[PBEsol] tetragonal NiAl2O4 (nickel aluminate) (I41/amd, tetragonal), substitutional Sc impurity at the Ni site (ScNi), 1-in-4 replacement: lattice constant a = 5.807 Å, lattice constant c = 7.946 Å, average distance from the impurity site to the 4 nearest atoms = 1.969 Å, relative variation of the volume per atom = 2.017 %
[r2SCAN] orthorhombic NbVMo2B4 (Amm2, orthorhombic), substitutional C impurity at the B site (C_B) (site 1 of 3), 1-in-12 replacement: lattice constant a = 6.137 Å, lattice parameter b = 3.167 Å, lattice constant c = 8.395 Å, average distance from the impurity site to the 2 nearest atoms = 1.895 Å, relative variation of the volume per atom = -0.623 %
[r2SCAN+rVV10] rhombohedral SnSb2Te4 (R-3m, rhombohedral), substitutional P impurity at the Sn site (PSn), 1-in-4 replacement: lattice constant a = 4.326 Å, lattice constant c = 41.88 Å, average distance from the impurity site to the 6 nearest atoms = 3.080 Å, relative variation of the volume per atom = -0.786 %
[r2SCAN] cubic LiZrNiIn (F-43m, cubic): lattice constant a = 6.314 Å
[r2SCAN] Fe-langasite Sr3Fe3Si2SbO14, substitutional Mn impurity at the Fe site (MnFe), 1-in-6 replacement (remark: not the ground state): lattice constant a = 8.273 Å, lattice constant c = 5.162 Å, average distance from the impurity site to the 4 nearest atoms = 1.941 Å, relative variation of the volume per atom = -0.578 %
[r2SCAN] spinel GeCu2O4 (I41/amd, tetragonal), substitutional Ru impurity at the Cu site (RuCu), 1-in-8 replacement: lattice constant a = 5.623 Å, lattice constant c = 9.741 Å, average distance from the impurity site to the 4 nearest atoms = 2.003 Å, relative variation of the volume per atom = 1.529 %
[r2SCAN] monoclinic Cd3HgS4 (Pm, monoclinic), substitutional Ga impurity at the Hg site (GaHg), 1-in-4 replacement: lattice constant a = 6.772 Å, lattice parameter b = 4.178 Å, lattice constant c = 7.187 Å, average distance from the impurity site to the 4 nearest atoms = 2.320 Å, relative variation of the volume per atom = -0.525 %
[PBEsol] EuCuGa3 (I4mm), Si substituting for Ga (5-fold site), 1 in 15 (remark: not the ground state): lattice constant a = 4.169 Å, lattice constant c = 10.39 Å, average distance from the impurity site to the 5 nearest atoms = 2.539 Å, relative variation of the volume per atom = -0.763 %
[r2SCAN] hexagonal Y10Ga3Bi3 (P-62m, hexagonal), substitutional Zr impurity at the Y site (ZrY) (next to 3 Bi, 2 Ga and 10 Y), 1-in-20 replacement: lattice constant a = 8.811 Å, lattice constant c = 6.546 Å, average distance from the impurity site to the 15 nearest atoms = 3.605 Å, relative variation of the volume per atom = -1.224 %
[HSE06] tetragonal Cs2SCl4Br2 (I4/mmm, tetragonal): lattice constant a = 7.612 Å, lattice constant c = 10.37 Å, ρ = 3.315 g/cm3, mean nearest-neighbour distance = 2.672 Å, minimum distance between any two atoms = 2.314 Å
[PBEsol] trigonal Co7Pd2Ni (P3m1, trigonal), substitutional Cu impurity at the Co site (CuCo) (site 4 of 7), doped with 3.57% copper: lattice constant a = 2.549 Å, lattice constant c = 20.32 Å, average distance from the impurity site to the 12 nearest atoms = 2.544 Å, relative variation of the volume per atom = 0.200 %
[r2SCAN] BeAl6P2As5 (C2), middle pair: lattice constant a = 5.546 Å, lattice parameter b = 38.94 Å, lattice constant c = 5.547 Å, shortest Be–Be distance = 5.340 Å
[PBEsol] tetragonal DyRuAsO (P4/nmm, tetragonal): lattice constant a = 3.991 Å, lattice constant c = 8.004 Å, ρ = 9.237 g/cm3, mean nearest-neighbour distance = 2.328 Å, minimum distance between any two atoms = 2.248 Å [experiment: a = 4.022 Å]
[HSE06] monoclinic zirconia (P21/c, monoclinic), substitutional Mg impurity at the Zr site (MgZr), 1-in-8 replacement: lattice constant a = 5.208 Å, lattice parameter b = 5.158 Å, lattice constant c = 5.289 Å, average distance from the impurity site to the 7 nearest atoms = 2.172 Å, relative variation of the volume per atom = -0.347 %
[r2SCAN] tetragonal TiIr2Cu (P4/mmm, tetragonal): lattice constant a = 3.908 Å, lattice constant c = 3.587 Å
[r2SCAN] stannite-type Cu2CdGeTe4, substitutional Bi impurity at the Te site (BiTe), doped with 3.12% bismuth: lattice constant a = 6.182 Å, lattice constant c = 12.02 Å, average distance from the impurity site to the 4 nearest atoms = 2.695 Å, relative variation of the volume per atom = 0.175 %
[r2SCAN] rhombohedral Ba2SrZn2Ga2 (R-3m, rhombohedral): lattice constant a = 4.511 Å, lattice constant c = 40.40 Å
[r2SCAN] rhombohedral BiFeO3 (R3c), Be substituting for Fe, 1 in 8: lattice constant a = 5.523 Å, lattice constant c = 14.11 Å, average distance from the impurity site to the 6 nearest atoms = 2.221 Å, relative variation of the volume per atom = -0.235 %
[r2SCAN] spinel cadmium chromium sulfide, substitutional P impurity at the S site (PS), doped with 6.25% phosphorus: lattice constant a = 10.28 Å, average distance from the impurity site to the 4 nearest atoms = 2.421 Å, relative variation of the volume per atom = -0.024 %
[r2SCAN] tetragonal YZnGa5 (P4/mmm, tetragonal): lattice constant a = 4.412 Å, lattice constant c = 6.780 Å
[r2SCAN+D3(BJ)] orthorhombic Nb2MoVS8 (Imm2, orthorhombic), substitutional P impurity at the S site (P_S) (site 1 of 4), 1-in-16 replacement: lattice constant a = 3.272 Å, lattice parameter b = 23.91 Å, lattice constant c = 5.671 Å, average distance from the impurity site to the 3 nearest atoms = 2.369 Å, relative variation of the volume per atom = -0.444 %
[r2SCAN] Cs2NaLi3As2 (Pm), K substituting for Na, 1 in 4: lattice constant a = 6.800 Å, lattice parameter b = 4.644 Å, lattice constant c = 7.341 Å, average distance from the impurity site to the 6 nearest atoms = 3.222 Å, relative variation of the volume per atom = 0.661 %
[PBEsol] monoclinic AuAsTe (P21/c, monoclinic): lattice constant a = 6.153 Å, lattice parameter b = 5.794 Å, lattice constant c = 8.634 Å, ρ = 8.624 g/cm3, mean nearest-neighbour distance = 2.570 Å, β (conventional cell) = 91.73 degrees
[r2SCAN] tetragonal HfCuGe2 (P4/nmm, tetragonal), substitutional Ti impurity at the Hf site (TiHf), 1-in-8 replacement: lattice constant a = 3.756 Å, lattice constant c = 9.066 Å, average distance from the impurity site to the 12 nearest atoms = 2.862 Å, relative variation of the volume per atom = -0.890 %
[r2SCAN+D3(BJ)] monoclinic BaSbSe2F (P21/c, monoclinic): lattice constant a = 14.32 Å, lattice parameter b = 6.214 Å, lattice constant c = 6.179 Å, ρ = 5.269 g/cm3, mean nearest-neighbour distance = 2.598 Å, β (conventional cell) = 91.90 degrees
[r2SCAN] Rh5Pt7 (C2/m), Pd substituting for Pt (next to 6 Pt and 6 Rh), 1 in 21: lattice constant a = 11.66 Å, lattice parameter b = 3.867 Å, lattice constant c = 8.704 Å, average distance from the impurity site to the 12 nearest atoms = 2.748 Å, relative variation of the volume per atom = -0.085 %
[r2SCAN] MoIr3 (P63/mmc), In substituting for Mo, 25% In: lattice constant a = 5.538 Å, lattice constant c = 4.431 Å, average distance from the impurity site to the 12 nearest atoms = 2.785 Å, relative variation of the volume per atom = 1.790 %
[r2SCAN] hcp Ru (P63/mmc), Ta substituting for Ru, 1 in 36: lattice constant a = 2.710 Å, lattice constant c = 4.277 Å, average distance from the impurity site to the 12 nearest atoms = 2.709 Å, relative variation of the volume per atom = 0.858 %
[r2SCAN] tetragonal K2Ca2PAs (P4mm, tetragonal): lattice constant a = 5.058 Å, lattice constant c = 7.575 Å
[HSE06] monoclinic Pb4SnS3Se2 (Cm, monoclinic): lattice constant a = 14.14 Å, lattice parameter b = 4.256 Å, lattice constant c = 10.46 Å, ρ = 7.252 g/cm3, mean nearest-neighbour distance = 2.869 Å, β (conventional cell) = 119.1 degrees
[r2SCAN] trigonal Sc2Zr3N4 (P-3m1, trigonal), substitutional Bi impurity at the Sc site (BiSc), 1-in-8 replacement: lattice constant a = 3.254 Å, lattice constant c = 13.21 Å, average distance from the impurity site to the 6 nearest atoms = 2.430 Å, relative variation of the volume per atom = 2.430 %
[r2SCAN] rhombohedral Co2Pd2Ni3 (R3m, rhombohedral), substitutional Rh impurity at the Co site (RhCo) (next to 6 Co, 3 Ni and 3 Pd), doped with 12.5% rhodium: lattice constant a = 2.592 Å, lattice constant c = 44.04 Å, average distance from the impurity site to the 12 nearest atoms = 2.599 Å, relative variation of the volume per atom = 1.041 %